Computed values

TaVCSi (space group R3m, no. 160) (at 5 GPa) was studied in PBE, where its DOS within ~0.2 eV of E_F equals 0.900 states/eV per atom and its average Fermi velocity equals 3.475 10⁵ m/s.
Within MACE-MPA-0 (machine-learned potential), NaH (space group Fm-3m) (remark: without LO-TO splitting) is found to have a highest phonon wavenumber at q = 0 (without LO–TO splitting) of 495 cm⁻¹. Experimentally, it has a highest zone-centre phonon of 500.3 cm⁻¹ (powder, zone-centre TO phonon).
Within PBEsol, AuIn intermetallic (space group Cmmm, no. 65) (at 3 GPa) is found to have a volume of 19.6 Å^3/atom.
Within LDA, 2H-MoSe2 (at 1 GPa) is found to have a G_VRH of 43.65 GPa, an isotropic Young's modulus in the Voigt–Reuss–Hill (VRH) scheme of 106.2 GPa, a single-crystal elastic constant C11 of 200.5 GPa, a single-crystal elastic constant C12 of 48.66 GPa and a single-crystal elastic constant C13 of 19.08 GPa. As measured, MoSe2 (P63/mmc) at ambient pressure has a C11 of 191 GPa (single crystal, micro-Brillouin light scattering) and a C12 of 49 GPa (single crystal, micro-Brillouin light scattering).